[DFT-r2SCAN] HfNi in Pnma, no. 62: formation energy = -0.49 eV/atom; vs measured: HfNi (Cmcm): formation enthalpy = -96.6 kJ/mol (298 K, direct synthesis calorimetry)
[r2SCAN+rVV10] orthorhombic InS in Pnnm, no. 58: formation energy = -0.71 eV/atom; vs measured: formation enthalpy = -138.1 kJ/mol (298.15 K)
[DFT-r2SCAN] BaCuLi(001) in P4/nmm, no. 129: work function = 2.30 eV
[an estimate of Ce³⁺'s light (r2SCAN+U ΔSCF and a learned potential's force constants, scaled to measurement)] CaHfO4Rb2 in P2/c, no. 13: estimated energy of Ce³⁺'s 5d-4f emission = 1.92 eV